First-principles data

| Compound | Symmetry | Case | Method | Remark | Result | experiment |
|---|---|---|---|---|---|---|
| cinnabar-phase cadmium telluride | - | - | DFT (PBEsol) | - | Debye characteristic temperature from elastic data 173.8 K | CdTe (F-43m): Debye temperature = 162 K |
| monoclinic Co2PtNiSi4 | Pm | - | GFN1-xTB (tight binding) | doubtful: it relaxed to a cell whose proportions differ from the given one's by over 8% | volume per atom 13.6 Å³/atom | - |
| orthorhombic zinc metasilicate | Ibam | - | rigid-ion Morse (force field) | - | ΔE relative to C2/m -172.9 meV atom⁻¹ | - |
| tetragonal AuCuFe2P2 | P-4m2 | - | DFT (PBE) | - | crystallographic density Dx 8.624 g/cc; average nearest-neighbor distance ⟨dNN⟩ 2.310 Å; unit-cell parameter a 3.374 Å; cell length c 7.341 Å; mean P-site bond distance (CN = 5) 2.436 Å | - |
| cubic NiCu2Ti | F-43m | constrained to the AgCu2Ti lattice | DFT (PBE) | - | average nearest-neighbor distance ⟨dNN⟩ 2.669 Å; mean Ni-site bond distance (CN = 8) 2.669 Å | - |
| orthorhombic Mn2Fe3Pt4Ni3 | Amm2 | - | MACE-MPA-0 (machine-learned potential) | without LO-TO splitting | highest Γ-point phonon frequency 228 1/cm | - |
| GeZrTi2O8 | Imm2 | on the lattice of HfZrTi2O8 | LAK | - | harmonic average of the effective mass of holes over crystal directions 2.194 mₑ | - |
| orthorhombic Co4Ni3Cu | Pmmm | - | EAM (force field) | - | lowest zone-center optical phonon frequency (negative if imaginary) 146.4 1/cm | - |
| AgI | F-43m | +1.5% biaxial strain in the (001) plane | GFN1-xTB (tight binding) | - | volume per atom 36.2 Å³/atom | unstrained AgI (F-43m): volume = 34.31 Å³/atom (diffraction) |
| fluorite-type copper dialuminide | - | - | PET-MAD-S 1.6 (machine-learned potential) | - | longitudinal sound speed in the polycrystalline material 6.774 km/s; isotropic aggregate VS 3.973 km/s; Debye characteristic temperature from elastic data 521.0 K | CuAl2 (I4/mcm): Debye temperature = 402 K (single crystal, from elastic constants, pulse-echo-overlap elastic constants at 4.2 K) |
| orthorhombic titanium monosilicide | Cmmm | +3% equibiaxial strain in (100) | DFT (PBEsol) | - | electronic density of states near the Fermi level (within about 0.2 eV) 0.600 states/eV per atom; mean in-plane stress (negative in compression) 5.376 GPa | - |
| CuAu-ordered copper indium diselenide | - | at p = 0.5 GPa | DFT (PBEsol) | doubtful | lowest zone-center optical phonon frequency (negative if imaginary) 35.57 1/cm | - |